First-principles data

TaTiC₂ (P4/mmm, no. 123), (110) slab, 13.3 Å film by DFT-r2SCAN -> workfunction 3.75 eV
NbTa₅N₆ (Cm, no. 8), point defect Ru_Ta (site 4 of 4), 1 in 10 by DFT-PBEsol -> mean density of states in a window of roughly ±0.4 eV centred on E_F 0.231 states/eV per atom
rock-salt TaC (Fm3̄m, no. 225), (001) slab, 4.5 Å film by DFT-PBE -> surface energy 1.70 J/m²; vs experiment: TaC (phase not stated): mean surface energy 1.29 J/m² (1373 K)
NiFeB₂, (010) slab, about 7 Å thick (on the ordered crystal's own axes), with Pd for the outermost Fe by DFT-PBEsol -> mean density of states in a window of roughly ±0.2 eV centred on E_F 0.439 states/eV per atom, spin polarization P close to the Fermi level 1.73 %, largest local magnetic moment (spin contribution) 0.808 Bohr magnetons
Ge₃SiO₈ (C2, no. 5), point defect Sb_Ge (site 2 of 2), 1 in 6 by HSE06@PBE (remark: doubtful) -> theoretical largest E_g near the Fermi energy 2.227 eV
TiHfSi₄ (P2₁/m, no. 11) by DFT-PBEsol -> lattice constant a 7.166 Å, unit-cell parameter b 3.596 Å, c-axis lattice parameter 7.182 Å, density 6.277 g/cc, ⟨d_NN⟩ 2.517 Å, angle between the a and c axes of the conventional cell 104.4 degrees
PtSnS₂Se₂ (P3m1, no. 156), point defect Sn_S× (site 1 of 2), 24-atom cell by optB88-vdW -> theoretical electronic gap between occupied and empty levels 0.000 eV
Co₃Mn (Pm3̄m, no. 221), (111) slab, 3.9 Å film by optB86b-vdW (remark: doubtful) -> mean density of states in a window of roughly ±0.2 eV centred on E_F 2.255 states/eV per atom
hcp Zr, (101̄1) slab, 14.8 Å film by DFT-PBE -> workfunction 3.85 eV; vs experiment: Zr (P63/mmc): work function 4.21 eV (polycrystal, thermionic)
GaS (R3̄m, no. 166), isolated sheet, 2 layers by vdW-DF-C09 -> VBM depth below vacuum 5.83 eV; vs experiment: GaS (P63/mmc): ionisation energy 6.5 eV (ultraviolet photoemission in ultrahigh vacuum)
Ga₃P₂As (Imm2, no. 44), (010) slab, 11.7 Å film by MACE-MPA-0+D3(BJ) (machine-learned potential) -> surface energy 1.02 J/m²
Nb3SnSe6S2, sheet by DFT-PBEsol -> ⟨d_NN⟩ 2.560 Å, thickness excluding van der Waals radii 3.187 Å, lattice constant a 7.220 Å, average distance between S and its 3 nearest neighbours 2.502 Å, average distance between Se and its 3 nearest neighbours 2.625 Å